Computed values

Formula	Symmetry	System	Functional	Remark	Result	observed
Sc2AlGaN4	P3m1	1 + 1 superlattice	GGA-PBE	-	hole effective mass (harmonic mean over directions) 4.818 m0	-
orthorhombic PdCuSn$_2$	Pmma, #51	-	PET-MAD-S 1.6 (machine-learned potential)	-	ΔE$_f$ -0.21 eV/atom	-
Sb$_2$Se$_2$Te	-	sheet	PBE+D3(BJ)	-	ΔE$_f$ -0.15 eV/atom	-
rhombohedral KNaLi$_2$Cl$_2$I$_2$	R3m, #160	2 + 2 superlattice	GGA-PBE	-	cell volume per atom 27.7 Å3/atom	-
hexagonal ScInGa$_2$O$_6$	P$\bar{6}$m2, #187	2 + 2 superlattice	WC	-	hole effective mass (harmonic mean over directions) 2.620 m0	-
trigonal AlBNP	P3m1, #156	-	mBJ	-	average electron effective mass 0.31 m0	-
rhombohedral Li$_2$TaNbO$_6$	R3, #146	2 + 2 superlattice	PET-OMat-S (machine-learned potential)	-	cell volume per atom 10.9 Å3/atom	-
InGaSSe	-	sheet, two layers, parallel, S over Se	PBE+D3(BJ)	doubtful	IP 5.33 eV	-
VTeSe	-	sheet, two layers, turned 180°, Se over V	PBE+D3(BJ)	-	unit cell dimension a 3.415 Å; average nearest-neighbor distance 2.552 Å; separation of the outermost nuclei along the surface normal 9.783 Å; vertical separation of the two layer centers 6.436 Å	-
monoclinic FeRuSiP	Pm, #6	2 + 2 superlattice	GGA-PBEsol	-	density ρ 7.361 g/cm³; average nearest-neighbor distance 2.296 Å; unit cell dimension a 6.089 Å; lattice parameter b 2.946 Å; length of lattice vector c 10.86 Å; conventional-cell β 90.00 °	-
Sn4S3Se4Te	P3m1	-	rev-vdW-DF2	-	DOS near E$_F$ (about ±0.4 eV) 0.189 states/eV per atom	-
BiSbS$_3$	-	sheet	r2SCAN+D3(BJ)	doubtful: it includes the strain energy of another functional's geometry	ΔE$_f$ -0.34 eV/atom	-
orthorhombic MnPtPdNi	Pmmm, #47	-	GGA-PBE	-	magnetic moment per atom 1.13 μB/atom	-
ZrSnSi4C2Ge4	Pmm2	1 + 1 superlattice	SevenNet-0 (machine-learned potential)	-	ΔE$_f$ 0.17 eV/atom	-
tetragonal CoNiCu$_2$	P4mm, #99	-	SCAN	-	DOS near E$_F$ (about ±0.4 eV) 0.732 states/eV per atom; spin polarisation near the Fermi level -60.16 %; largest atomic spin magnetic moment 1.974 μB	-
hexagonal YNbN$_2$Se	P$\bar{6}$m2, #187	-	PET-MAD-S 1.6 (machine-learned potential)	-	Voigt–Reuss–Hill shear modulus 50.25 GPa; Young's modulus E in the Hill approximation 135.4 GPa; elastic stiffness constant C$_{11}$ 220.5 GPa; elastic stiffness constant C$_{12}$ 144.8 GPa; elastic stiffness constant C$_{13}$ 90.25 GPa; elastic stiffness constant C$_{33}$ 244.5 GPa	-
hexagonal HfZrN$_2$	P$\bar{6}$m2, #187	-	DFT-LDA	-	cell volume per atom 11.3 Å3/atom	-
tetragonal AlInMnNi	P4mm, #99	1 + 1 superlattice	PBE+D2	-	magnetic moment per atom 0.68 μB/atom	-
tetragonal BaSrCuO$_2$Te	P4/mmm, #123	2 + 2 superlattice	GGA-PBE	doubtful	DOS near E$_F$ (about ±0.4 eV) 0.278 states/eV per atom	-
monoclinic Mn$_2$S$_2$TeSe	Pm, #6	1 + 1 superlattice	rev-vdW-DF2	-	ΔE$_f$ -0.51 eV/atom	-
rhombohedral In$_3$GaP$_4$	R3m, #160	-	GFN1-xTB (tight binding)	-	cell volume per atom 25.3 Å3/atom	-
tetragonal Zr$_2$NiPtGe$_2$	P$\bar{4}$m2, #115	2 + 2 superlattice	PET-OMat-S (machine-learned potential)	-	ΔE$_f$ -0.87 eV/atom	-
orthorhombic Ti$_2$HfSiS$_8$	Pmma, #51	2 + 2 superlattice	GGA-PBEsol	-	density ρ 4.037 g/cm³; average nearest-neighbor distance 2.358 Å; unit cell dimension a 8.233 Å; lattice parameter b 3.411 Å; length of lattice vector c 16.37 Å; average distance from Hf to its 6 nearest neighbors 2.477 Å	-
4H-ZnS	-	-	GGA-PBE	-	unit cell dimension a 3.848 Å; length of lattice vector c 12.60 Å; density ρ 4.006 g/cm³; average nearest-neighbor distance 2.358 Å; average distance from S to its 4 nearest neighbors 2.358 Å	a = 3.82, c = 12.48 Å (4H); ZnS (phase not stated): density 4 g/cm³ (pigment)
orthorhombic HfZr$_3$C$_2$N$_2$	Pmm2, #25	2 + 2 superlattice	MACE-MPA-0 (machine-learned potential)	-	K$_0$ 260 GPa	-
orthorhombic FeCoPt$_3$PdNi$_2$	Pmm2, #25	2 + 2 superlattice	GGA-PBE	-	DOS near E$_F$ (about ±0.4 eV) 1.176 states/eV per atom; spin polarisation near the Fermi level -53.81 %; largest atomic spin magnetic moment 3.140 μB	-
hexagonal MoWN$_2$	P$\bar{6}$m2, #187	4 + 4 superlattice	PET-OMat-S (machine-learned potential)	-	ΔE$_f$ -0.38 eV/atom	-
ZrCl	-	sheet, two layers, parallel, Cl over Zr	DFT-LDA	doubtful	DOS near E$_F$ (about ±0.2 eV) 0.251 states/eV per atom	-
rhombohedral PtAg$_4$	R$\bar{3}$m, #166	-	EAM (force field)	-	K$_0$ 122 GPa	-
Bi2Te3	-	sheet	DFT-LDA	-	ΔE$_f$ -0.15 eV/atom	-
AlGaP2	P3m1	1 + 1 superlattice	GGA-PBE	-	cell volume per atom 20.9 Å3/atom	-
trigonal GdScO$_3$	P3m1, #156	1 + 1 superlattice	GGA-PBE	-	cell volume per atom 13.0 Å3/atom	GdScO3 (Pnma): volume 12.47 Å³/atom (diffraction)